Crystal & Space group & Method & E$_{form}$ [eV per atom] & expt. \\
\hline
CuCd$_2$O$_3$ & Immm & DFT (r2SCAN) & -1.0 & - \\
SOCl$_2$ & Cm & r2SCAN+D4 & -0.7 & - \\
SrI$_2$ & R$\bar{3}$ & r2SCAN+rVV10 & -1.9 & SrI2 (Pbca): formation enthalpy = -1.928 eV/atom (298 K) \\
ThMnCoSi2 & I4/mmm & DFT (r2SCAN) & -0.6 & - \\
KPdF$_3$ & I4/mcm & DFT (r2SCAN) & -2.1 & - \\
Hf2Nb2O9 & Ima2 & r2SCAN+rVV10 & -3.4 & - \\
Na$_2$PbCl$_4$ & I4/mmm & DFT (r2SCAN) & -1.8 & - \\
Sr$_2$CaSnS$_4$ & P2/m & DFT (r2SCAN) & -1.9 & - \\
PbBr$_2$ & Fm$\bar{3}$m & HSEsol & -1.0 & PbBr2 (Pnma): formation enthalpy = -278.7 kJ/mol (standard enthalpy quoted from a thermochemical table) \\
matteuccite (NaHSO$_4$·H$_2$O) & - & DFT (r2SCAN) & -1.4 & formation enthalpy = -1421.7 kJ/mol for NaHSO4(H2O), or -1.4735 eV/atom (298.15 K) \\
Sr$_2$YVO$_6$ & P2$_1$/c & DFT (r2SCAN) & -3.2 & - \\
CrFeB$_8$ & P2$_1$/c & DFT (PBE) & -0.2 & - \\
LiMg$_2$Ir$_3$ & P$\bar{6}$2m & DFT (r2SCAN) & -0.3 & - \\
Fe$_{11}$O$_{16}$ & P2/m & r2SCAN+U & -1.7 & - \\
CsNdMo$_2$O$_8$ & Pccm & r2SCAN+rVV10 & -2.7 & - \\
Sc$_2$NiSb$_2$ & Pn$\bar{3}$m & DFT (r2SCAN) & -0.9 & - \\
TiTaNb & I4mm & DFT (PBE) & 0.1 & - \\
Sc$_5$Ga$_3$ & I4/mcm & DFT (r2SCAN) & -0.6 & Sc5Ga3 (P63/mcm): formation enthalpy = -475.2 kJ/mol, or -0.6156 eV/atom (powder, 298 K, direct synthesis calorimetry) \\
NbGeSb & P4/nmm & DFT (r2SCAN) & -0.4 & - \\
Ag$_2$Se & Pm$\bar{3}$m & DFT (PBE) & 0.2 & Ag2Se (P212121): formation enthalpy = -38 kJ/mol, or -0.131 eV/atom (298 K) \\
SrCoGe$_2$O$_6$ & R$\bar{3}$ & r2SCAN+U & -2.1 & - \\
LaBi$_2$ & C2/m & r2SCAN+rVV10 & -0.9 & - \\
Ca$_2$TiSiO$_6$ & I4/m & hybrid DFT (HSE06) & -3.1 & - \\
O & R-3 & r2SCAN+D4 & 0.6 & - \\